Simulation summary

MACE-MPA-0 (machine-learned potential) predicts that SnPtNi6 in P4/mmm has a volume of 12.6 Å³ per atom.
EAM (force field) gives Au3Cu in Pmmn (-1.6% isotropic strain within the (001) plane) a volume of 15.1 Å³ per atom. In experiments on unstrained Au3Cu (Pm-3m), the volume is 15.76 Å³/atom (diffraction).
PBEsol gives HfFe2 in Fd-3m a volume of 13.5 Å³ per atom.
MACE-MPA-0 (machine-learned potential) gives LiZrPt2 in P4/mmm a volume of 16.5 Å³ per atom.
PET-OMAD-S (machine-learned potential) predicts that LuCu2Si in Cmcm has a volume of 15.1 Å³ per atom.
PBEsol+D3 predicts that C24H22N2O4 in P-1 (at 1.5 GPa) has a volume of 7.8 Å³ per atom. Measurements on C24H22N2O4 (P-1) at ambient pressure find a volume of 9.49 Å³/atom (293 K, diffraction).
PBEsol gives K4OBr2 in I4/mmm (uniaxial [110] strain of +2%) a volume of 31.1 Å³ per atom. When unstrained K4OBr2 (I4/mmm) is measured, the volume is 31.25 Å³/atom (diffraction).
PET-OMat-S (machine-learned potential) predicts that MnFe3PtNi3 in Imm2 (+0.5% isotropic strain within the (001) plane) has a volume of 12.1 Å³ per atom.
HSE06 gives La2SnN2Se2 in I4/mmm a volume of 19.8 Å³ per atom.
MACE-MPA-0 (machine-learned potential) gives SrCoAl2 in Cmcm a volume of 20.7 Å³ per atom.
r2SCAN predicts that delafossite YCuO2 in R-3m has a volume of 15.3 Å³ per atom.
r2SCAN gives Ga2Al4P3As3 in Pm (-0.5% biaxial strain in the (001) plane) a volume of 21.4 Å³ per atom.
PET-MAD-S 1.6 (machine-learned potential) predicts that Cs2SrZn2S4 in C2/m has a volume of 28.2 Å³ per atom.
rev-vdW-DF2 predicts that Zr4N4AtI3 in Amm2 has a volume of 24.6 Å³ per atom.
rev-vdW-DF2 gives CuSnS3 in R-3 a volume of 21.0 Å³ per atom.
OFR2 predicts that Ti3NbCu2 in P4/mmm has a volume of 15.1 Å³ per atom.
PBEsol gives NbRu2Al in P4/mmm (P4/mmm site ordering, fraction of unlike pairs = 33%) a volume of 14.4 Å³ per atom. As measured, NbRu2Al (Fm-3m) has a volume of 14.43 Å³/atom (diffraction).
HSE06 gives CsMg4PAs2 in P4/mmm a volume of 26.3 Å³ per atom.
PET-OMat-S (machine-learned potential) gives C15 NbCo2 in Fd-3m (uniaxial [001] strain of +3%) a volume of 12.8 Å³ per atom. Experiment gives unstrained NbCo2 (Fd-3m) a volume of 12.95 Å³/atom (diffraction).
r2SCAN gives Zn4O3S in I-42m (uniaxial [110] strain of -1.6%) a volume of 13.4 Å³ per atom.
r2SCAN gives Ag3Cu2NiIn2 in R3m (at 20 GPa) a volume of 14.1 Å³ per atom.
MACE-MPA-0 (machine-learned potential) predicts that Ba2TiPbO6 in P4/mmm has a volume of 14.8 Å³ per atom.
HSE06 predicts that MgBe2Zn2S5 in R3m (-1% isotropic strain within the (10-10) plane) has a volume of 17.9 Å³ per atom.
PBEsol gives Mg3Zn3Se5Te in P3m1 a volume of 25.2 Å³ per atom.